First-principles data

formula; space group; system; method; remark; result; experiment
AgMg; R-3m, #166; -; DFT (r2SCAN); -; mean density of states in a window of roughly ±0.4 eV centred on EF 0.276 states/eV per atom; -
beta-N4Sn3; -; -; DFT-PBEsol; -; bulk elastic modulus 115 GPa; N4Sn3 (Fd-3m): bulk modulus 158 GPa (powder, high-pressure X-ray diffraction in argon)
ordered Sn0.5Si0.5O2; P21, #4; Sn-site Ta, 1 in 4; DFT (r2SCAN); -; "cell spin magnetic moment 1 Bohr magnetons; max. atomic spin moment ms 0.324 Bohr magnetons"; -
AsGaInN(11-20) surface; P3m1, #156; 5.6 Å film; DFT-PBE; -; electron affinity (EA) 4.58 eV; -
rutile CrO2(100) surface; -; 6.6 Å film; DFT-PBEsol; -; surface energy γ 1.23 J/m2; -
GeLa2Sn2Zn6; Amm2, #38; -; PET-OMat-S (machine-learned potential); -; formation energy per atom -0.40 eV/atom; -
ordered AlP0.6As0.4; I-4m2, #119; Al-site Si (next to 4 As), 1 in 25; BLYP+D3; -; "computed largest gap near EF 1.708 eV; computed E_gap (HOMO-LUMO) 0.000 eV"; -
cubic O2Zr; Fm-3m, #225; -; r²SCAN+rVV10; -; mean atomic volume 10.9 A^3/atom; volume 10.99 Å³/atom (diffraction)
B3C3Li; Amm2, #38; -; DFT-PBEsol; doubtful; cell parameter a 3.506 Å; -
MoS3Se3W2; -; S-site Cl (site 2 of 3) in a sheet, 1 in 9; DFT-PBEsol; doubtful; ionization potential 3.92 eV; -
HfO16Si4TiZr2; C2, #5; neutral vacant O site (site 3 of 8), 24-atom cell, from the pure elements; MACE-MPA-0 (machine-learned potential); -; E_f 5.70 eV; -
Heusler Co2GaMn(110) surface; -; 4.0 Å film; DFT-PBEsol; -; "mean density of states in a window of roughly ±0.2 eV centred on EF 1.232 states/eV per atom; max. atomic spin moment ms 3.249 Bohr magnetons"; -
ordered GaSe0.75S0.25; P3m1, #156; Ga-site Al (site 1 of 4), 1 in 16; PBE+D3(BJ); -; "computed largest gap near EF 1.015 eV; computed E_gap (HOMO-LUMO) 1.015 eV"; -
NbSi8TaTi2V4; Amm2, #38; -; DFT-PBEsol; -; mean atomic volume 14.1 A^3/atom; -
MnFe2; P-3m1; -; SevenNet-l3i5 (machine-learned potential); -; "Voigt–Reuss–Hill shear modulus 56.64 GPa; Hill Young's modulus EH 154.2 GPa; C11 334.1 GPa; C12 128.6 GPa; C13 82.14 GPa; C33 413.9 GPa"; -
ordered MoS1.5Se0.5; P-3m1, #164; neutral vacant S site (site 3 of 3), 36-atom cell, from the pure elements; PBE+D3(BJ); -; E_f 3.33 eV; -
AlILiP; R3m, #160; -; r²SCAN+D3(BJ); doubtful; mean density of states in a window of roughly ±0.2 eV centred on EF 0.057 states/eV per atom; -
ordered CdSe0.75S0.25; P-43m, #215; Cd-site In, 1 in 16; DFT (r2SCAN); doubtful; substitution energy E_sub 0.82 eV; -
ilmenite-type O3SnZn(0001) surface; -; 18.7 Å film; DFT-PBEsol; -; surface energy γ 0.47 J/m2; -
AgP2S6Sc; P-31c, #163; 2D slab, 2 layers; DFT (LDA); -; electron affinity (EA) 4.42 eV; -
B2 CoAl; Pm-3m; (110) surface, 6.0 Å film; DFT-PBE; -; work function 4.80 eV; -
AsGaInP(010) surface; Cm, #8; 8.1 Å film; DFT-PBEsol; -; computed energy band gap 1.09 eV; -
Al2AsGa2In2Sb5; Pm, #6; -; PET-OMat-S+D3(BJ) (machine-learned potential); -; bulk elastic modulus 49 GPa; -
MgPtScSi; P63mc, #186; -; DFT-PBEsol; -; computed energy band gap 0.00 eV; -